First-principles data

According to LDA, ordered K₀.₅Rb₀.₅MgAs (P4mm) has a volume of 26.0 Å^3/atom.

At the PET-MAD-S 1.6 (machine-learned potential) level, BaZnAsH (P4/nmm) shows a volume of 21.3 Å^3/atom.

According to r²SCAN0, wurtzite CdTe has a volume of 34.8 Å^3/atom. Experiment gives CdTe (F-43m) a volume of 34.01 Å³/atom (diffraction).

According to r²SCAN+SOC, ordered SrMo₂Si₀.₅Ge₁.₅C (I4mm) has a volume of 17.1 Å^3/atom.

At the PET-OMAD-S+D3(BJ) (machine-learned potential) level, ordered SrTa₀.₅Nb₀.₅F₇ (Pm) (under biaxial strain of +1.5% in the (001) plane) shows a volume of 13.0 Å^3/atom.

At the PBEsol level, Na₃Bi₂SbTe₆ (C2/m) (remark: doubtful: it relaxed to a cell whose proportions differ from the given one's by over 8%) shows a volume of 31.7 Å^3/atom.

According to PBEsol, Ni3Sb (Pm-3m) has a volume of 12.5 Å^3/atom. As measured, Ni3Sb (Pmmn) has a volume of 13.02 Å³/atom (diffraction).

According to r2SCAN, LaCuSe₂ (Pmma) has a volume of 27.6 Å^3/atom. In experiments on LaCuSe2 (P21/c), the volume is 23.06 Å³/atom (diffraction).